DFT results

TiAu12 (space group Im-3) by DFT-r2SCAN → total magnetic moment per atom 0.00 Bohr magnetons per atom
TiNb3Re2B4 (space group Amm2) by DFT-r2SCAN → enthalpy of formation -0.79 eV/atom
GaSnSbO6 (space group Cmmm) by DFT-r2SCAN → total magnetic moment per atom 0.00 Bohr magnetons per atom
(211) Pd2AuHg surface (space group P4/mmm) by DFT-r2SCAN → work function Φ 4.87 eV
Rb2Cr2O7 (rubidium dichromate) (space group C2/c) by DFT-r2SCAN → volume 17.8 Å^3/atom [observed: volume = 17.69 Å³/atom (diffraction)]
MoO2Cl2 (space group Cmc21) by r²SCAN+rVV10 → enthalpy of formation -1.66 eV/atom [observed: MoO2Cl2 (phase not stated): formation enthalpy = -717.1 kJ/mol (298 K)]
(01-18) Y4Bi3S surface (space group R-3m) by DFT-r2SCAN (remark: on (01−18), next to Y) → r2SCAN E_act for surface dissociation of H2 (gas-phase initial state) 0.77 eV, kinetic barrier to dissociation of surface-bound H2 with the r2SCAN meta-GGA 0.97 eV, r2SCAN transition-state energy for H2 dissociation 0.77 eV, r2SCAN final-state (FS) energy of H2 split into neighbouring adsorbates 0.17 eV
KNb3O8 (potassium triniobate) (space group P21/m) by DFT-HSE06 → computed band-gap energy 3.95 eV [observed: KNb3O8 (Cmcm): optical gap = 3.06 eV (solid-state synthesis, photocatalyst powder)]
Ba3Bi4O9 (space group R3) by r²SCAN+U → volume 19.3 Å^3/atom
BaPdPt2 (space group Cm) by DFT-r2SCAN → G 47 GPa, elastic modulus 125 GPa
(100) Ba4Mg2Cd2SbAs3F4 surface (space group Cmm2) by DFT-r2SCAN → surface formation energy 0.72 J/m^2
(10-14) Er2NiRhAs2 surface (space group P-6m2), ISPIN = 1 by r²SCAN+rVV10 → surface formation energy 1.45 J/m^2
Th2Tc3CoSi4 (space group Ibam) by DFT-r2SCAN → ρ 8.96 g/cc, energy relative to competing phases -6 meV atom⁻¹, cohesive energy per atom 6.12 eV/atom, total DOS at the Fermi energy 0.58 per eV per atom
Lu2Sc2GaAl3O12 (space group P-1) by DFT-HSE06 → static dielectric constant 19.1
(001) CoAlGeO5 surface (space group P-1), ISPIN = 1 by DFT-r2SCAN → surface formation energy 1.80 J/m^2
Cu2PtI3 (space group Imm2) by DFT-r2SCAN → volume 27.6 Å^3/atom
α-sodium molybdate by DFT-r2SCAN → E_ST(h⁺) 0.64 eV, position of the hole polaron level relative to the valence band edge 1.62 eV
Ni19FeO20 (space group C2/c) by r²SCAN+U → total magnetic moment per atom 0.05 Bohr magnetons per atom
BaYSn2Se (space group P4/nmm) by r²SCAN+rVV10 → enthalpy of formation -1.18 eV/atom
Cs2Sr2HfTi2O8F2 (space group Fmm2) by r²SCAN+rVV10 → total magnetic moment per atom 0.00 Bohr magnetons per atom
Ti13Sn8N7 (space group R3m) by DFT-r2SCAN → ρ 6.60 g/cc, energy relative to competing phases 37 meV atom⁻¹, cohesive energy per atom 5.41 eV/atom, total DOS at the Fermi energy 0.73 per eV per atom
NbWB (space group Cmcm) by DFT-r2SCAN → ρ 12.33 g/cc, energy relative to competing phases 18 meV atom⁻¹, cohesive energy per atom 7.42 eV/atom, total DOS at the Fermi energy 0.30 per eV per atom
LiTiIrSn (space group F-43m) by r²SCAN+rVV10 → total magnetic moment per atom 0.00 Bohr magnetons per atom
KGd11BiCu3O24 (space group P1) by DFT-HSE06 → volume 13.9 Å^3/atom
Ba2Ca3Si2N6 (space group C2/c) by DFT-r2SCAN → volume 16.2 Å^3/atom
In3VO7 (space group R3m) by DFT-HSE06 → computed min. direct gap 4.35 eV, computed band gap with SOC 4.26 eV
In2SnS4 (space group Pnma) by DFT-r2SCAN → volume 22.4 Å^3/atom
NaCu2Si2 (space group I4/mmm) by DFT-r2SCAN → ρ 4.36 g/cc, energy relative to competing phases 48 meV atom⁻¹, cohesive energy per atom 3.68 eV/atom, total DOS at the Fermi energy 0.38 per eV per atom
AlTiSbO6 (space group P42nm), interstitial F by the study of a defect (r²SCAN, against HSE06's band edges) → mid-gap defect formation energy in the most favourable chemical-potential limit 3.96 eV, fluorine interstitial defect formation energy relative to the pure element, with the Fermi level at midgap 1.20 eV
PdCd2In (space group P63/mmc) by DFT-r2SCAN → enthalpy of formation -0.31 eV/atom
Ba2C20F3 (space group Pmmm) by DFT-r2SCAN → volume 13.0 Å^3/atom
KAlSiTeSe3 (space group P1) by evGW0 → computed band-gap energy 3.92 eV